{"compound": "C1 N1 Nb1 Zr1", "space_group": "R3m, No. 160", "method": "PBE", "density of states within about 0.2 eV of the Fermi level [states/eV per atom]": 0.342, "mean Fermi velocity [10⁵ m/s]": 6.488}
{"compound": "Ge2SiN4", "space_group": "Cc", "system": "-0.75% biaxial strain in the (001) plane", "method": "PBEsol", "lattice constant a [Å]": 6.678, "lattice constant b [Å]": 9.378, "lattice constant c [Å]": 5.791, "density [g/cm³]": 5.136, "mean distance to the nearest neighbour [Å]": 1.777, "shortest distance from N to its first shell of neighbours [Å]": 1.738}
{"compound": "Cl6 Cs2 In1 Li1", "space_group": "P4/mmm, No. 123", "method": "PBEsol", "density [g/cm³]": 3.558, "mean distance to the nearest neighbour [Å]": 2.692, "lattice constant a [Å]": 5.145, "lattice constant c [Å]": 10.58, "mean distance from the Cl site to its 2 nearest neighbours [Å]": 2.597}
{"compound": "In4 P1 Sb3", "space_group": "P-43m, No. 215", "method": "PBE", "lattice constant a [Å]": 6.464, "density [g/cm³]": 5.259, "mean distance to the nearest neighbour [Å]": 2.727}
{"compound": "S4 Se2 W3", "system": "2D form", "method": "GFN1-xTB (tight binding)", "hole mass (harmonic mean over directions) [m_e]": 0.735}
{"compound": "Al2 As1 In1 Sb2", "space_group": "Imm2, No. 44", "method": "HSE06@PBE", "calculated band gap [eV]": 1.40}
{"compound": "C7 Si1", "space_group": "P-43m, No. 215", "method": "PBE", "formation energy [eV per atom]": 0.41}
{"compound": "Mg1 O3 Zn2", "space_group": "Cm, No. 8", "method": "HSE06@PBE", "calculated smallest direct gap [eV]": 3.154, "measured": "Mg1 O3 Zn2 (alloy, P63mc): band gap 3.99 eV (film, optical transmission)"}
{"compound": "Ge1 N2 O1 Si1", "space_group": "Cc, No. 9", "method": "rev-vdW-DF2", "remark": "doubtful: it includes the strain energy of another functional's geometry", "formation energy [eV per atom]": -1.15}
{"compound": "Al1 C1 Ni3", "space_group": "Pm-3m, No. 221", "system": "-1.5% biaxial strain in the (001) plane", "method": "PBEsol", "density of states within about 0.2 eV of the Fermi level [states/eV per atom]": 0.398, "energy relative to the unstrained cell [meV/atom]": 7.100, "mean in-plane stress, positive in tension [GPa]": -7.551}
{"compound": "Mo1 Ni3", "space_group": "Pmmn, No. 59", "system": "+0.75% shear strain between [010] and [001]", "method": "MACE-MPA-0 (machine-learned potential)", "energy relative to the unstrained cell [meV/atom]": 0.224, "shear stress [GPa]": 0.802}
{"compound": "Mn2 Se1 Te1", "space_group": "P-6m2, No. 187", "system": "-0.8% biaxial strain in the (0001) plane", "method": "PBE", "net magnetic moment [μB per atom]": 0.00}
{"compound": "Ag2 Al3 Cu2", "space_group": "I4mm, No. 107", "method": "SevenNet-l3i5 (machine-learned potential)", "remark": "doubtful: it relaxed to a cell whose proportions differ from the given one's by over 8%; without LO-TO splitting", "highest zone-center phonon frequency [cm⁻¹]": 306}
{"compound": "Li4Br3Cl", "space_group": "Pm-3m", "method": "PBEsol", "remark": "without LO-TO splitting", "highest zone-center phonon frequency [cm⁻¹]": 236}
{"compound": "Ag3 In1 O2", "space_group": "Cmme, No. 67", "method": "r2SCAN+D4", "density of states within about 0.4 eV of the Fermi level [states/eV per atom]": 0.111}
{"compound": "Cd2 S1 Se1", "space_group": "P-4m2, No. 115", "system": "+1.5% biaxial strain in the (001) plane, other dimensions held", "method": "Stillinger-Weber (force field)", "lowest optical phonon at the zone centre (negative if imaginary) [cm⁻¹]": 116.3}
{"compound": "As2 Cu1 Ga1 Rb1", "space_group": "P-4m2, No. 115", "system": "at 8 GPa", "method": "PET-MAD-S 1.6 (machine-learned potential)", "volume [Å³ per atom]": 22.6}
{"compound": "In3 O6 Sc1", "space_group": "P-3m1, No. 164", "method": "MACE-MPA-0 (machine-learned potential)", "volume [Å³ per atom]": 13.7}
{"compound": "Ca1 Ni5 Sr1 Zn5", "space_group": "Cmm2, No. 35", "system": "-3% uniaxial strain along [100]", "method": "PBE", "longest distance from Zn to its first shell of neighbours [Å]": 2.625, "mean transverse strain [%]": 0.812}
{"compound": "Au1 Zn2", "space_group": "I4/mmm, No. 139", "system": "+2.25% uniaxial strain along [110]", "method": "PET-MAD-S 1.6 (machine-learned potential)", "lowest optical phonon at the zone centre (negative if imaginary) [cm⁻¹]": 92.61}
{"compound": "In4 S1 Se1 Te2", "space_group": "Cm, No. 8", "system": "-1.5% biaxial strain in the (100) plane", "method": "PET-OMat-S (machine-learned potential)", "energy relative to the unstrained cell [meV/atom]": 2.148, "mean in-plane stress, positive in tension [GPa]": -0.755}
{"compound": "O6 Pb1 Sn1 Zr2", "space_group": "P4/mmm, No. 123", "method": "PBE", "remark": "doubtful: it includes the strain energy of another functional's geometry", "formation energy [eV per atom]": -2.39}
{"compound": "Ca2 Ni6 P5", "space_group": "I4/mmm, No. 139", "system": "+3% uniaxial strain along [001]", "method": "PBEsol", "mean transverse strain [%]": -0.813}
{"compound": "Br1 Cu1 Lu1 N1", "space_group": "P3m1, No. 156", "system": "on the lattice of LuCuNI", "method": "PBE", "lowest optical phonon at the zone centre (negative if imaginary) [cm⁻¹]": -57.31}